SrCrF6 (11-20) (No. 166), 7.1 Å thick layer; HSE06; magnetization M: 0.25 Bohr magnetons per atom
OsHBr2Cl4 (No. 12); r²SCAN+D3(BJ); magnetization M: 0.38 Bohr magnetons per atom
Sr2CuF8 (C2/m); HSE06; magnetization M: 0.09 Bohr magnetons per atom
NiS6F2 (C2/m); r²SCAN+rVV10 (remark: not the ground state); magnetization M: 0.22 Bohr magnetons per atom
IrCo4Ag3 (11-20) (No. 156), 4.0 Å thick layer; r²SCAN; magnetization M: 1.05 Bohr magnetons per atom
CaCoPdGe2 (100) (No. 119), 8.1 Å thick layer; HSE06; magnetization M: 0.24 Bohr magnetons per atom
Co2RuNiCu3 (No. 38); GGA-PBEsol; magnetization M: 0.21 Bohr magnetons per atom
Fe4GaAl5 (P4/mmm), (110) surface, 6.2 Å film; r²SCAN; magnetization M: 0.80 Bohr magnetons per atom
Mn2Fe10CoNi (No. 38); r²SCAN; magnetization M: 2.44 Bohr magnetons per atom
PbMn2O6 (P-31m); HSE12s (remark: not the ground state); magnetization M: 0.67 Bohr magnetons per atom
LiTbSe2 (11-20) (No. 166), 4.0 Å thick layer; HISS; magnetization M: 1.50 Bohr magnetons per atom
triclinic CuWO4 (110) (No. 2), 3.4 Å thick layer; GGA-PBEsol (remark: not the ground state); magnetization M: 0.17 Bohr magnetons per atom
SrMg6La5, (001) film, slab thickness ca. 8 Å, Miller indices {110} in the underlying cubic lattice, Nd substitution at the outermost La positions; GGA-PBEsol; magnetization M: 1.51 Bohr magnetons per atom
AuCu3-type UPb3 (Pm-3m), (111) surface, 10.9 Å film; LDA (remark: not the ground state); magnetization M: 0.63 Bohr magnetons per atom
RbMnP (No. 129); HSE06; magnetization M: 1.26 Bohr magnetons per atom
TaCo6Al5 (010) (No. 65), 12.2 Å thick layer; GGA-PBEsol; magnetization M: 0.00 Bohr magnetons per atom
Co4CuGa5 (No. 123); GGA-PBEsol; magnetization M: 0.04 Bohr magnetons per atom
NiVO4 (No. 12); HSE06; magnetization M: 0.17 Bohr magnetons per atom
UBiTe (No. 129); GGA-PBEsol; magnetization M: 0.90 Bohr magnetons per atom [experiment: saturation moment per atom 0.7333 μB (single crystal, along c, 2 K, VSM magnetisation against field)]
VIn2Ga2 (Fmmm); BEEF-vdW; magnetization M: 0.15 Bohr magnetons per atom
PuRu (Pm-3m); PBEsol+SOC (remark: doubtful); magnetization M: 1.94 Bohr magnetons per atom
V2ZrCrN4 (No. 47); HSE06; magnetization M: 0.87 Bohr magnetons per atom
Co2Ni7, (11-20) film, slab thickness ca. 8 Å, Miller indices {211} in the underlying cubic lattice, Al substitution at the outermost Ni positions; GGA-PBEsol; magnetization M: 0.65 Bohr magnetons per atom
NiNbGe2 (P4/nmm), (100) surface, 11.0 Å film; HSE06; magnetization M: 0.24 Bohr magnetons per atom
Mn3Sn (No. 225); MS1 (remark: not the ground state); magnetization M: 2.73 Bohr magnetons per atom
CaFePN (P4/nmm), (100) surface, 3.6 Å film; r²SCAN; magnetization M: 0.49 Bohr magnetons per atom
L21 MnCo2Al (110), 6.0 Å thick layer; BEEF-vdW; magnetization M: 1.14 Bohr magnetons per atom
Ir2NiO6 (001) (No. 136), 4.6 Å thick layer; BEEF-vdW (remark: doubtful); magnetization M: 0.22 Bohr magnetons per atom
CdCo2F6 (No. 162); HISS; magnetization M: 0.67 Bohr magnetons per atom
MgZr3Co2 (110) (No. 123), 8.6 Å thick layer; LDA; magnetization M: 0.00 Bohr magnetons per atom
Rh2Ni3 (001) (No. 71), 12.8 Å thick layer; GGA-PBEsol; magnetization M: 0.56 Bohr magnetons per atom
Rh5Ni4 (101) (No. 139), 6.6 Å thick layer; GGA-PBEsol; magnetization M: 0.35 Bohr magnetons per atom